DFT results

Within r2SCAN, scheelite VScO₄ is found to have a modulus of rigidity of 52.3 GPa, an E of 143 GPa, a Poisson ratio of 0.36, a ρ of 4.25 g/cm3, a bulk modulus of elasticity of 171 GPa and an AU of 1.7. In experiments on VScO4 (I41/amd), the density is 3600 kg/m³. In experiments on VScO4 (zircon, I41/amd), the bulk modulus is 178 GPa (300 K, high-pressure powder XRD).
Within r2SCAN+U shifted to the HSE06 gap, KCoPO4·H2O in Pc is found to have a static refractive index n(0) of 1.62, an electronic contribution to the dielectric constant of 2.62, a n at 589 nm of 1.63, a birefringence Δn at long wavelengths of 0.023, a birefringence at a wavelength of 589 nm of 0.024 and an Abbe value of 66.
Within r2SCAN, intermetallic La₉Ru₂Ir₄ in P-3c1 is found to have an average atomic basin volume of lanthanum from Bader analysis of 27.0 Å3, an average atomic basin volume of ruthenium from Bader analysis of 32.0 Å3 and an average atomic basin volume of iridium from Bader analysis of 33.8 Å3.
intermetallic Zr₄Ga₃Al in Pmm2 was studied in r2SCAN (remark: metallic, and in good metals electrons carry most of the heat), where its bulk-to-shear modulus ratio equals 1.63, its speed of longitudinal sound waves equals 5.81 km/s, its transverse speed of sound equals 3.37 km/s, its average sound velocity equals 3.74 km/s, its Debye temperature θD equals 414 K and its minimum lattice thermal conductivity equals 0.97 W/(m K).
Within HSE06, Li₄MnPtO₆ (lithium manganese platinum oxide) in C2 is found to have a computed minimum direct band gap of 3.31 eV and a computed band gap in the presence of spin-orbit coupling of 3.04 eV.
Within r2SCAN shifted to the HSE06 gap, Ba3Sc2F12 in P4/mbm is found to have a photon energy at which the direct absorption coefficient reaches 1 μm⁻¹ of 8.76 eV, a computed optical absorption onset relative to Eg of 0.15 eV, a photon energy at which the direct absorption coefficient reaches 10 μm⁻¹ of 9.42 eV, an absorption coefficient at 589 nm from direct transitions of 0.00 per μm and an ideal solar cell efficiency for a 0.5 μm thick absorber with direct absorption only of 0.0 %.
intermetallic Zn₇Ga₅ in C2/m was studied in r2SCAN, where its K0 equals 71 GPa.
Within r2SCAN+rVV10, GdAg3Br6 in C2 is found to have a heat of formation of -1.08 eV per atom.
Within r2SCAN, intermetallic ThAu₂Al₂ in P4/nmm is found to have a ρλ along the worst axis of 28.0 ×10⁻¹⁶ Ω m².
Within r2SCAN, Y₂FeGe₂ (yttrium iron germanide) in C2/m (remark: metallic, and in good metals electrons carry most of the heat) is found to have a bulk-to-shear modulus ratio of 1.50, a speed of longitudinal sound waves of 5.20 km/s, a transverse speed of sound of 3.09 km/s, an average sound velocity of 3.42 km/s, a Debye temperature θD of 373 K and a minimum lattice thermal conductivity of 0.85 W/(m K).
Within r2SCAN, L11 CuPt is found to have a heat of formation of -0.18 eV per atom.
intermetallic Ca₂LaZn₂In₂ in R-3m was studied in r2SCAN, where its λ at the reflectance dip equals 420 nm and its reflectivity at the bottom of the spectral dip equals 41 %.